Simulation summary

compound; symmetry; system; experiment; theory; remark; result
ErPS₄; I4₁/amd; -; -; r2SCAN0; -; largest spin moment on one atom 2.939 μB
hexagonal gadolinium oxide; P-3m1; -; -; DSH; -; largest spin moment on one atom 6.927 μB
AmOCl (americium oxychloride); P4/nmm; -; -; HSE06; -; largest spin moment on one atom 5.971 μB
VErS₄; I4₁/amd; -; -; PBEsol+U; -; largest spin moment on one atom 2.983 μB
VDy₂AsO₈; I-4m2; (1+1) SL; -; TASK; -; largest spin moment on one atom 4.836 μB
Mo₂VTiSe₄Te₄; P3m1; (2+2) SL; -; HSE06; -; largest spin moment on one atom 1.388 μB
ZnMnSr₂O₂Se₂; P3m1; -; -; PBEsol; -; "largest spin moment on one atom 4.194 μB; median energy of the optical transitions 5.672 eV"
Li₂Eu₂Te₂HF; P-4m2; (1+1) SL; -; LDA (VWN); -; largest spin moment on one atom 6.769 μB
TbNaSe₂; R-3m; -; -; HSE06; -; largest spin moment on one atom 5.906 μB
Mn₂WCrO₈; C2/m; (2+2) SL; -; r2SCAN+rVV10; -; largest spin moment on one atom 4.288 μB
MnMgSe₂; P4/mmm; (1+1) SL; -; HISS; not the ground state; largest spin moment on one atom 4.718 μB
VZn₂Se₂S₂; C2; (1+1) SL; -; HSE06; -; largest spin moment on one atom 1.140 μB
CrSCl (chromium sulfide chloride); -; atomically thin sheet, parallel bilayer, Cl-on-Cr stacking; -; LDA; -; largest spin moment on one atom 2.751 μB
Am₂O₂BrCl; P4mm; (1+1) SL; -; TM; -; largest spin moment on one atom 5.993 μB
MnCuNaTeSe; P3m1; (3+3) SL; -; PBEsol; -; largest spin moment on one atom 4.132 μB
VHfSe₂S₂; P3m1; (4+4) SL; -; HSE06+D3(BJ); -; largest spin moment on one atom 1.335 μB
MnCrO₄; Cmcm; -; -; HSE06; not the ground state; largest spin moment on one atom 4.377 μB
ZnMnSr₂O₂S₂; P3m1; -; -; N12-SX; -; "largest spin moment on one atom 4.317 μB; median energy of the optical transitions 8.087 eV"
KRbFe₄Se₄; P4/mmm; (1+1) SL; -; HSE06; -; largest spin moment on one atom 3.262 μB
rutile-type cobalt(II) fluoride; -; -; ordered moment 2.57 μB (for Co, at a low temperature); vdW-DF-cx; -; largest spin moment on one atom 2.667 μB
MnSe (manganese selenide); P6₃/mmc; -; -; r²SCAN; "not the ground state; doubtful: it relaxed to a cell whose proportions differ from the given one's by over 8%"; largest spin moment on one atom 4.399 μB
FeSrO₂; Cmcm; -; FeSrO2 (P4/mmm): ordered moment 3.6 μB (for Fe, at 10 K, by neutron diffraction, on a powder); r²SCAN; -; largest spin moment on one atom 3.470 μB
AmLaI₆; P-3; (2+2) SL; -; PBEsol; -; largest spin moment on one atom 6.162 μB
LaCmBr₃Cl₃; P-6; (1+1) SL; -; MVS; -; largest spin moment on one atom 6.575 μB